First-principles data

Task: estimate the LDA result for RbBa2SbO in P4/mmm, no. 123.
Answer: volume 29.8 Å³/atom

Measurements on Sb2SeTe2 (R-3m) find a volume of 30.32 Å³/atom (302 K, diffraction).
Task: estimate the MACE-MPA-0+D3(BJ) (machine-learned potential) result for tetradymite-type Sb2SeTe2.
Answer: volume 29.8 Å³/atom

In experiments on TiAl2 (Cmmm), the volume is 16.09 Å³/atom (diffraction).
Q: What does HISS give for TiAl2 in P2_1/m, no. 11?
A: The volume is 15.8 Å³/atom.

Measurements on PdF3 (R-3c) find a volume of 12.78 Å³/atom (diffraction).
Q: What does r2SCAN give for palladium(II,IV) fluoride in R-3c, no. 167?
A: The volume is 13.2 Å³/atom.

Q: What does optB86b-vdW give for Rh2CuPb in Fm-3m, no. 225?
A: The volume is 15.4 Å³/atom.

Task: estimate the PET-OMat-S (machine-learned potential) result for BiGaSO6 in P312, no. 149.
Answer: volume 11.6 Å³/atom

Q: What does HSE03 give for Al3Ge in Fm-3m, no. 225?
A: The volume is 17.4 Å³/atom.

Task: estimate the r2SCAN+SOC result for Nb5Mo in Cmmm (-3.6% uniaxial strain along [010]).
Answer: volume 17.5 Å³/atom